First-principles data

GGA-PBEsol run on Co3Mn3Si2 (space group P-4m2) finished: density of states within about 0.2 eV of the Fermi level = 1.044 states/eV per atom, spin polarisation near the Fermi level = -29.27 %, largest spin moment on one atom = 2.226 μB
PET-OMAD-S (machine-learned potential) run on Ru3NbZr2Si3 (space group Amm2), -3% strain applied along the [010] axis finished: volume = 15.0 Å³/atom
GW (G₀W₀@PBE) run on θ-Al2O3 (space group C2/m) finished: computed smallest direct gap = 7.548 eV; vs lab value: Al2O3 (α (corundum), R-3c): band gap 9.0 eV (approximate value)
PET-OMat-S (machine-learned potential) run on Y2GeSnO7 (space group Cm), -2.25% biaxial (010) strain at constant perpendicular cell length finished: energy relative to the unstrained cell = 11.99 meV/atom, mean in-plane stress, positive in tension = -5.629 GPa
LDA run on Mo2TlScO8 (space group P-3m1), -2.4% strain applied along the [0001] axis finished: hole mass (harmonic mean over directions) = 1.157 m_e
r²SCAN run on ordered Cd0.75Zn0.25S0.75Se0.25 (space group R3m) finished: volume = 24.6 Å³/atom
GLLB-SC run on gamma-Sn3N4, sheared by +3.6% between the [110] and [001] axes finished: computed smallest direct gap = 0.883 eV; vs lab value: unstrained Sn3N4 (γ, spinel, Fd-3m): band gap 1.55 eV
MACE-MPA-0 (machine-learned potential) run on Zn5Pt3 (space group Pmm2) (remark: without LO-TO splitting) finished: highest zone-center phonon frequency = 199 cm-1
PBE+U run on Au4GdC4 (space group P42/nnm) finished: net magnetic moment = 0.83 μB/atom
GW (G₀W₀@PBE) run on zincblende MgTe finished: computed smallest direct gap = 3.576 eV; vs lab value: band gap 3.5 eV (quoted in the Experimental column of Table 1)
GGA-PBE run on ordered Ge0.3Si0.7 (space group Cm), ε_biax = +2% in the (100) plane finished: hole mass (harmonic mean over directions) = 0.164 m_e, energy relative to the unstrained cell = 9.355 meV/atom, mean in-plane stress, positive in tension = 3.409 GPa
PET-OMat-S (machine-learned potential) run on AlGaNP (space group P3m1) finished: volume = 15.4 Å³/atom
SevenNet-l3i5 (machine-learned potential) run on Hf3SnO8 (space group P-43m) finished: energy relative to the Amm2 order = -10.34 meV/atom
MS2 run on In3GaSe4, sheet (remark: doubtful) finished: ionization energy = 6.18 eV
HSE06 run on ordered Ge0.375Si0.625 (space group Pm) (remark: doubtful: the step to a band edge, which was taken from another method's bands, may not hold here) finished: computed band gap = 0.80 eV
SevenNet-0 (machine-learned potential) run on Sn2CuAu (space group Pmma) (remark: without LO-TO splitting) finished: highest zone-center phonon frequency = 164 cm-1